Computed values

At the B3LYP level, V2C (space group Pbcn) shows a length of lattice vector a of 4.470 Å, a b-axis length of 5.833 Å and a lattice constant c of 4.993 Å. Experimentally, V2C (Pbcn) has a = 4.57, b = 5.742, c = 5.026 Å (diffraction, on the paper's own axes).
At the r2SCAN+D4 level, pyrite-type SiP2 (space group Pa-3) shows a mean atomic volume of 15.4 Å³ per atom. In the lab, it shows a volume of 15.36 Å³/atom (diffraction).
At the RPA level, AlTi4N3 (space group P63/mmc) (on the r2SCAN structure) shows a B_0 of 206 GPa. Experimentally, it has a bulk modulus of 216 GPa (powder, synchrotron X-ray diffraction in a diamond anvil cell to 55 GPa).
According to optB88-vdW, rock-salt RbF (space group Fm-3m) has a speed of sound for longitudinal waves of 3.62 km/s, a shear wave velocity of 1.97 km/s and a Debye temperature (Θ_D) of 226 K. When it is measured, the longitudinal speed of sound is 3.416 km/s (rock salt, 295 K, Hill average of single-crystal constants, ultrasonic pulse), the transverse speed of sound is 1.82 km/s (rock salt, polycrystal) and the Debye temperature is 216 K (NaCl structure, 298 K, from Debye-Waller factors, X-ray/neutron diffraction or Mossbauer).